In2TeS (Fmmm), +1% biaxial strain in the (100) plane by PET-MAD-S 1.6 (machine-learned potential) → average volume per atom 30.5 Å³/atom
wurtzite AlSb by PBEsol → ρ_calc 4.239 g/cm³, mean nearest-neighbor separation 2.662 Å, lattice constant a 4.340 Å, length of lattice vector c 7.145 Å, average distance from the Sb site to its 4 nearest neighbors 2.665 Å; vs measured: AlSb (F-43m): density 4218 kg/m³, or 4.218 g/cm³ (298 K)
ordered Si0.5Ge0.25Sn0.25 (P-4m2), biaxially strained by +2.4% in the (001) plane by GFN1-xTB (tight binding) → strain-induced change in total energy 7.773 meV per atom, average in-plane normal stress (+ tensile, − compressive) 2.044 GPa
HfTiN2 (P4/mmm) by revPBE → average volume per atom 11.0 Å³/atom
HfSiC2 (P63mc), biaxially strained by +0.5% in the (0001) plane by LDA → average volume per atom 12.8 Å³/atom
ordered Ba0.5Sr0.5HfO3 (P4/mmm), [010] axis strained uniaxially by +2% by PW91 → calculated min. direct gap 3.738 eV
bcc Ti by optB86b-vdW (remark: doubtful: the cell is unstable against strain in DFT) → elastic tensor component C11 99.09 GPa, elastic tensor component C12 117.1 GPa, elastic tensor component C44 39.25 GPa
Al8As7Sb (Pmm2) by PET-OMat-S (machine-learned potential) → G_VRH 37.80 GPa, Hill Young's modulus EH 94.86 GPa, ν_VRH 0.255, Vickers hardness predicted by an empirical model 5.708 GPa, longitudinal sound velocity vl (polycrystalline) 5.590 km/s, polycrystalline shear wave velocity 3.206 km/s
TaLiO3 (Cmcm), biaxially strained by -1% in the (100) plane by PET-OMAD-S (machine-learned potential) (remark: without LO-TO splitting) → highest-frequency Γ mode without LO–TO splitting 890 cm⁻¹
Cd4Zn2S3Se3 (P3m1) by Stillinger-Weber (force field) → average volume per atom 24.5 Å³/atom
ordered Sn0.5Si0.5O2 (Cmmm), [010]–[100] shear strain: +4.5% by PBEsol → mean nearest-neighbor separation 1.840 Å, smallest first-neighbour distance of tin 2.020 Å, maximum distance from Sn to its first-shell neighbors 2.082 Å
NbMoSe2Te2 (P-6m2) by PBE+D3(BJ) → ρ_calc 7.442 g/cm³, mean nearest-neighbor separation 2.667 Å, lattice constant a 3.398 Å, length of lattice vector c 13.44 Å, average distance from the Nb site to its 6 nearest neighbors 2.779 Å
ZnCdMgO3 (P3m1) by PBEsol (remark: doubtful) → hole eff. mass (directional harmonic avg.) 1.065 mₑ
TiZnPbS4 (R3m) by PBE+D3(BJ) → ΔEf -0.81 eV/atom
Ge2V2Te5 (P-3m1) by HSE03 → maximum site-projected spin moment 2.097 μB
alpha-Sn (Fd-3m) by GFN1-xTB (tight binding) → average volume per atom 34.4 Å³/atom; vs measured: volume 34.19 Å³/atom (diffraction)